| crystal | space group | system | method | remark | result | observed |
|---|---|---|---|---|---|---|
| HfTi3C2N2 | Pmm2 | - | GFN1-xTB (tight binding) | - | Voigt–Reuss–Hill shear modulus 120.3 GPa; polycrystalline Young's modulus (Hill) 305.3 GPa; ν (Hill average) 0.269; longitudinal sound speed in the polycrystalline material 6.969 km/s; v_t (polycrystal) 3.921 km/s; elastic Debye temperature θ_D 604.4 K | - |
| hexagonal BN | - | ε = +2% along [11-20], all other strain components zero | rev-vdW-DF2 | - | strain energy per atom 9.425 meV/atom; σ_uniaxial (tensile > 0) 16.61 GPa | - |
| Tl2TaNbS5O | Pmmm | pressure: 1 GPa | DFT-PBE | - | calculated band gap 0.0 eV | - |
| LiAlFe4Se8 | F-43m | - | DFT-PBEsol | - | formation energy per atom -0.4 eV atom⁻¹ | - |
| Au | Fm-3m | at 8 GPa | DFT-PBE | - | V/N 17 A^3/atom | Au (Fm-3m) at ambient pressure: volume = 16.88 Å³/atom (293 K, diffraction) |
| Mg2ZnO3 | Immm | +2% biaxial strain in the (010) plane, other dimensions held | rigid-ion Morse (force field) | - | strain energy per atom 8.879 meV/atom; average of the two in-plane principal stresses (tension taken as positive) 7.111 GPa | - |
| TiGeSi | Fdd2 | +1% [010] uniaxial strain | DFT-PBEsol | - | d_max from Si to its first coordination shell 2.811 angstrom; average Poisson strain -0.159 % | - |
| Ag2InGaS4 | I-4 | pressure: 1 GPa | DFT-PBE | - | volume strain ε_V -1.683 % | - |
| Li3V3S5Se | Cm | +0.75% (001) biaxial strain | DFT-PBEsol | - | lattice constant a 17.26 angstrom; lattice parameter b 3.322 angstrom; length of lattice vector c 6.241 angstrom; mass density 3.832 g/cc; mean NN distance 2.373 angstrom; distance from sulfur to the closest atom in its first coordination shell 2.233 angstrom | - |
| TaSiC2 | P6_3mc | pressure: 12 GPa | DFT-PBE | - | electronic density of states at the Fermi level N(E_F) 0.358 states/eV per atom | - |
| SnSi2O6 | C2 | +1% uniaxial strain along [001] | MACE-MPA-0 (machine-learned potential) | - | V/N 15 A^3/atom | - |
| WMo3S8 | Imm2 | - | rev-vdW-DF2 | - | formation energy per atom -1.0 eV atom⁻¹ | - |
| LuGaO3 | I4/mcm | - | MACE-MPA-0 (machine-learned potential) | - | lowest zone-center optical phonon frequency (negative if imaginary) -244.6 cm⁻¹ | - |
| SnWO5 | Amm2 | +1% biaxial strain in the (010) plane | DFT-PBEsol | - | V/N 14 A^3/atom | - |
| BaTiO3 | Amm2 | +1.2% biaxial strain in the (100) plane | rigid-ion Morse (force field) | doubtful | strain energy per atom 2.274 meV/atom; average of the two in-plane principal stresses (tension taken as positive) 2.340 GPa | - |
| LaScTaNbO8 | P2 | - | DFT-r2SCAN | - | mean distance d_avg of the 8 nearest atoms from the Sc site 2.398 angstrom | - |
| Ca2Y2CSb2 | P-6m2 | - | DFT-PBE | - | calculated band gap 0.0 eV | - |
| α-Sn | Fd-3m | at 6 GPa | DFT-PBEsol | - | V/N 31 A^3/atom | Sn (Fd-3m) at ambient pressure: volume = 34.19 Å³/atom (diffraction) |
| TiSeTe | P-3m1 | +2% (0001) biaxial strain | DFT (LDA) | - | V/N 24 A^3/atom | - |
| WSSe | P-6m2 | 7% unlike-species pairs, P-6m2 ordering | PBE+D3(BJ) | - | formation energy per atom -0.7 eV atom⁻¹ | - |
| B12GeC2 | Cm | +1.2% uniaxial strain along [001] | DFT-PBE | - | calculated band gap 2.1 eV | - |
| MgCdS2 | R-3m | -1.5% (0001) biaxial strain | DFT-PBE | - | calculated smallest direct gap 1.623 eV | - |
| LaAlO3 | Imma | pressure: 4 GPa | DFT-PBEsol | doubtful | m_h* (harmonic average over directions) 1.528 m_e | - |
| CaCN2 | R-3m | - | DFT-r2SCAN | without LO-TO splitting | highest optical phonon frequency at Γ 2102 cm⁻¹ | highest zone-centre phonon = 2031 cm⁻¹ (powder, IR absorption) |